Simulation summary

Hg2Be3S2Te3 in Imm2 by DFT (PBEsol) → enthalpy of formation -0.3 eV atom⁻¹
Si₆C₃SnGe₂ in Fmm2 by rSCAN (remark: doubtful: it includes the strain energy of another functional's geometry) → enthalpy of formation 0.4 eV atom⁻¹
GaAl₂Sb₃ in C222₁ by DFT-LDA (remark: doubtful: it includes the strain energy of another functional's geometry) → enthalpy of formation -0.1 eV atom⁻¹
CsSrTlCl₆ in P312 by PBEsol+D3(BJ) (remark: doubtful: it includes the strain energy of another functional's geometry) → enthalpy of formation -1.7 eV atom⁻¹
ordered Mg₀.₅Cd₀.₂₅Zn₀.₂₅O in I-42m by r2SCAN meta-GGA → enthalpy of formation -2.1 eV atom⁻¹
ZrMoC in P31m by PET-OMat-S (machine-learned potential) → enthalpy of formation -0.4 eV atom⁻¹
ScP (scandium phosphide) in P6₃/mmc by r2SCAN meta-GGA → enthalpy of formation -1.7 eV atom⁻¹; vs experiment: ScP (Fm-3m): formation enthalpy = -343 kJ/mol (298 K, Knudsen effusion at 1767-2209 K)
SrCdAsI in R-3m by rVV10 → enthalpy of formation -1.1 eV atom⁻¹